formula  symmetry  case  theory  remark  result  expt.
Li2CO3  C2/m  -  GGA-PBEsol  -  average volume per atom 8.9 Å3/atom  Li2CO3 (C2/c): volume 9.74 Å³/atom (diffraction)
LiZnP (lithium zinc phosphide)  -  (110)-oriented slab, with a thickness of about 14 Å  PW91  -  ionization potential 4.16 eV  -
Cd2 S1 Se1  P3m1  point defect As_Se (site 1 of 3), site fraction 1/9  DFT-LDA  doubtful: the moment doesn't fit the electron count, so bands are partly filled on this k-mesh  calculated HOMO-LUMO gap 0.000 eV  -
Mg1 O6 Zn5  P31m  -  GGA-PBE  -  K_0 127 GPa  -
Co2 Fe1 (0001)  P-3m1  t_film = 6.1 Å  GGA-PBEsol  -  magnetic moment 1.94 Bohr magnetons per atom  -
Ge1 Si1  Iba2  point defect Sn_Ge, site fraction 1/16  GGA-PBE  -  substitution energy 0.27 eV  -
AgBiS2 (silver bismuth sulfide)  R-3m  -  GGA-PBE  -  a 4.047 Å; cell parameter along the c axis 19.07 Å  a = 4.07, c = 19.06 Å (β, matildite)
Ag1 Br4 Ga1  C2/m  atomically thin sheet, 2L  PBE+D3  -  electron affinity (EA) 4.76 eV  -
Bi1 Cs1 O8 Re2  P-3m1  -  r²SCAN  -  density of states N(E) averaged over approximately E_F ± 0.4 eV 0.478 states/eV per atom  -
CuPt-ordered In2AsSb  R3m  (11-20) surface, 6.6 Å film  vdW-DF-C09  doubtful: it includes the strain energy of another functional's geometry  E_surf 0.58 J/m²  -
hexagonal MnCoGe  P6_3/mmc  -  optB86b-vdW  -  magnetic moment 1.02 Bohr magnetons per atom  saturation moment per atom 0.92 μB (Ni2In type, approximate)
CaSeO3 (calcium selenite)  Pnma  -  MACE-MPA-0 (machine-learned potential)  -  ΔE_f -2.04 eV atom⁻¹  -